DFT results

PdGa in Pm-3m by DFT-PBE => formation energy from the elements -0.56 eV per atom [lab value: PdGa (P213): formation enthalpy = -143 kJ/mol (give or take 0.024, by high-temperature direct synthesis calorimetry)]
Ba2CaBi2 in Cmc21 by r2SCAN+rVV10 => formation energy from the elements -1.15 eV per atom
Rb3LaF6 in P-3m1 by DFT (r2SCAN) => formation energy from the elements -3.50 eV per atom
GaAl3O6 in Pc by DFT-PBE => formation energy from the elements -2.67 eV per atom
MoO3 in P63 by DFT (r2SCAN) => formation energy from the elements -2.02 eV per atom [lab value: MoO3 (orthorhombic MoO3 type, Pnma): formation enthalpy = -180.3 kcal/mol, or -1.955 eV/atom (298 K)]
BaMnOS in Cmcm by r2SCAN+rVV10 => formation energy from the elements -2.22 eV per atom
Cd2MnO3 in P31m by r2SCAN+U => formation energy from the elements -1.48 eV per atom
BaZr(PO4)2 in P-3m1 by DFT (r2SCAN) => formation energy from the elements -3.07 eV per atom
Hf2Fe2SbTe in P-4m2 by DFT-PBE => formation energy from the elements -0.40 eV per atom
ZrNI in Amm2 by r2SCAN+rVV10 => formation energy from the elements -1.61 eV per atom
BP3N6 in P21 by DFT (r2SCAN) => formation energy from the elements -0.40 eV per atom
Eu2AlO3N in I4mm by DFT (r2SCAN) => formation energy from the elements -2.68 eV per atom
LiAlTi2O6 in R3 by DFT (r2SCAN) => formation energy from the elements -3.17 eV per atom
IBr in Cmcm by r2SCAN+rVV10 => formation energy from the elements -0.07 eV per atom [lab value: IBr (orthorhombic, Cmc21): formation enthalpy = -10 kJ/mol]
NbO(PO4) in P4/nmm by r2SCAN+rVV10 => formation energy from the elements -2.73 eV per atom
MnSnF4 in Cc by DFT (r2SCAN) => formation energy from the elements -2.56 eV per atom